First-principles data

Within r2SCAN, CdInBr<sub>3</sub> (Pnma, no. 62) is found to have a crystallographic density D<sub>x</sub> of 5.013 g cm⁻³, an average nearest-neighbor distance ⟨d<sub>NN</sub>⟩ of 2.838 angstrom, a lattice parameter a of 9.681 angstrom, a lattice constant b of 4.122 angstrom, a c-axis lattice parameter of 15.50 angstrom and an average distance from the Cd site to its 6 nearest neighbors of 2.800 angstrom. As measured, it has a = 9.447, b = 4.105 Å (on the paper's own axes). AgSc4AlSe8 (P-42m) (+2.4% uniaxial strain along [100], other dimensions held) was studied in OFR2, where its hole effective mass m<sub>h</sub>* harmonically averaged over directions equals 1.440 m0.